bromoform (CHBr<sub>3</sub>) in P6<sub>3</sub>, at 4 GPa | HSE06+D3 | calculated E<sub>g</sub> (direct): 4.841 eV
Pb<sub>4</sub>Bi<sub>4</sub>Se<sub>5</sub>Te<sub>5</sub> in Pm, (001) plane strained biaxially by +2.4%, remaining dimensions unchanged | r2SCAN+rVV10 | calculated E<sub>g</sub> (direct): 0.841 eV
C<sub>5</sub>H<sub>8</sub>NO<sub>3</sub>PS in P2<sub>1</sub>/c, at 3 GPa | r2SCAN+D3(BJ) | calculated E<sub>g</sub> (direct): 2.810 eV
Mg<sub>5</sub>HgS<sub>4</sub>Se<sub>2</sub> in P3m1, biaxial ε<sub>∥</sub> = -4.5%, (11-20) plane | HSE06 | calculated E<sub>g</sub> (direct): 2.125 eV | median optical transition energy E<sub>med</sub>: 7.567 eV | elastic strain energy: 21.02 meV per atom | direction-averaged in-plane stress σ<sub>ip</sub> (positive for tension): -2.741 GPa
K3TaSeTe3 in R3m, -0.5% uniaxial strain along [0001] | revM11 | calculated E<sub>g</sub> (direct): 6.288 eV
MgHg<sub>4</sub>STe<sub>4</sub> in I-4m2 | HSE06 | calculated E<sub>g</sub> (direct): 0.571 eV
NaLiZnSe₂ (sodium lithium zinc selenide) in P3m1 | r2SCAN | calculated E<sub>g</sub> (direct): 1.727 eV
PbZn<sub>4</sub>S<sub>5</sub> in I-4m2 | AM05 | calculated E<sub>g</sub> (direct): 1.756 eV
Ruddlesden–Popper Sr<sub>3</sub>Ti<sub>2</sub>O<sub>7</sub>, biaxial ε<sub>∥</sub> = +1.5%, (100) plane | TASK | calculated E<sub>g</sub> (direct): 3.054 eV
Ag3AsO4 in R3c, -1% uniaxial strain along [11-20] | r2SCAN | calculated E<sub>g</sub> (direct): 0.434 eV; vs lab value: unstrained Ag3AsO4 (P-43n): band gap = 1.55 eV (powder, diffuse reflectance)
TiSi2-type RuAl<sub>2</sub> | AM05 (remark: doubtful: the gap is so narrow that the bands may be crossed or inverted) | calculated E<sub>g</sub> (direct): 1.208 eV
ZrTiS<sub>6</sub> in P-1 | HSE06+D3(BJ) | calculated E<sub>g</sub> (direct): 1.564 eV | direction-averaged hole mass m<sub>h</sub> (harmonic mean): 0.623 m₀
In<sub>7</sub>P<sub>6</sub>Sb in Cm | evGW0@r2SCAN | calculated E<sub>g</sub> (direct): 0.826 eV
BiPb2TaO6 in I4/m | HSE06 | calculated E<sub>g</sub> (direct): 2.851 eV
tetragonal β-Bi<sub>2</sub>O<sub>3</sub> | DD-r2SCANH | calculated E<sub>g</sub> (direct): 2.980 eV; vs lab value: band gap = 2.58 eV (β, tetragonal)
CsKTeSe in P3m1, uniaxial strain ∥ [11-20]: +2.4%, transverse dimensions constant | PBEsol | calculated E<sub>g</sub> (direct): 0.945 eV
Zn<sub>6</sub>S<sub>3</sub>Se<sub>2</sub>Te in R3m, sheared by +3% between the [0001] and [1-100] axes | HSE06 | calculated E<sub>g</sub> (direct): 1.253 eV | elastic strain energy: 1.617 meV per atom | shear stress σ<sub>s</sub>: 0.766 GPa
1T-HfSe<sub>2</sub> in P-3m1, uniaxial [1-100] strain of +1.5% | r2SCAN+D3(BJ) | calculated E<sub>g</sub> (direct): 1.684 eV; vs lab value: unstrained HfSe2 (1T, P-3m1): smallest direct gap = 2.02 eV (reflectivity)
C16H8N2 in P-1 | r2SCAN+D4 | calculated E<sub>g</sub> (direct): 1.621 eV
Ge<sub>2</sub>Bi<sub>2</sub>S<sub>5</sub> in P-3m1, biaxial ε<sub>∥</sub> = +2.4%, (0001) plane | r2SCANh | calculated E<sub>g</sub> (direct): 1.147 eV | median optical transition energy E<sub>med</sub>: 3.336 eV
Ge<sub>2</sub>SnSiO<sub>8</sub> in Pmmm | HSE12 | calculated E<sub>g</sub> (direct): 4.128 eV
SrBi2O6 in P-31m, at 2.5 GPa | PBEsol | calculated E<sub>g</sub> (direct): 1.607 eV
C6H16O14 in P-1, at 2 GPa | evGW0@r2SCAN | calculated E<sub>g</sub> (direct): 8.699 eV
ilmenite-type MgGeO<sub>3</sub>, uniaxial strain ∥ [0001]: +1%, transverse dimensions constant | r2SCAN+rVV10 | calculated E<sub>g</sub> (direct): 4.943 eV; vs lab value: unstrained MgGeO3 (Pbca): optical gap = 5.68 eV (polycrystal, 295 K, diffuse reflectance)